Computed values

Crystal, Space group, System, Method, Remark, Result, experimental value
Cu7Si, #225, uniaxially strained by +1% along [110], DFT (PBEsol), -, average volume per atom 11 Å3/atom, -
HfCuIn, #186, -, DFT (r2SCAN), -, formation energy per atom -0.2 eV/atom, -
CsAgC2, #123, -, DFT (LDA), without LO-TO splitting, highest Γ-point phonon frequency 2024 cm⁻¹, "CsAgC2 (P42/mmc): highest zone-centre phonon = 1965 cm⁻¹ (powder, Raman)"
CsGaTe2, #15, -, vdW-DF3-opt2, -, average volume per atom 39 Å3/atom, -
Mg4CuGa, #97, -, DFT (PBEsol), -, formation energy per atom -0.1 eV/atom, -
NdOs2Al2B, #123, -, DFT (PBEsol), doubtful, mass density 10.11 g/cc; lattice parameter c 5.523 Å; mean Nd-site bond distance (CN = 2) 2.762 Å, -
SrHfPd2, #123, -, optB86b-vdW, without LO-TO splitting, highest Γ-point phonon frequency 160 cm⁻¹, -
selenium, #152, -, r²SCAN+D3(BJ), doubtful: it relaxed to a cell whose proportions differ from the given one's by over 8%; without LO-TO splitting, highest Γ-point phonon frequency 234 cm⁻¹, "highest zone-centre phonon = 236 cm⁻¹ (chain-structured selenium, powder, Raman spectroscopy)"
WAu3, #194, -, PET-OMat-S (machine-learned potential), without LO-TO splitting, highest Γ-point phonon frequency 157 cm⁻¹, -
Mg4ZnS5, #119, -, DFT (r2SCAN), -, "average lattice thermal conductivity at room temperature 16.29 W/m·K; lattice thermal conductivity κ_⊥ (normal to c) at room temperature 19.64 W/m·K; isotopically pure lattice thermal conductivity κ_pure at room temperature, averaged over x, y and z 17.07 W/m·K", -
ZrAu2Zn, #225, -, PET-OMAD-S (machine-learned potential), -, average volume per atom 17 Å3/atom, -
KRbAuBr3Cl, Pm, -, hybrid DFT (HSE06), -, longitudinal acoustic velocity (polycrystalline average) 2.155 km s⁻¹; shear sound speed (polycrystalline) 1.209 km s⁻¹; Debye temperature (elastic) 121.3 K, -
La3Au, #123, -, rMS-RPBEl, doubtful: it includes the strain energy of another functional's geometry, formation energy per atom -0.4 eV/atom, -
chalcopyrite copper indium sulfide, #122, -1.5% biaxial strain parallel to (001), vdW-DF-cx, doubtful: the gap is so narrow that the bands may be crossed or inverted, calculated electronic band gap 0.1 eV, "unstrained CuInS2 (chalcopyrite, I-42d): band gap = 1.53 eV"
Ag2CaSrCl6, #146, -, revTPSS, -, calculated lowest direct band-gap energy E_dir 2.700 eV, -
HfTiSe4, #10, -, HSE06+D3(BJ), -, calculated electronic band gap 0.2 eV, -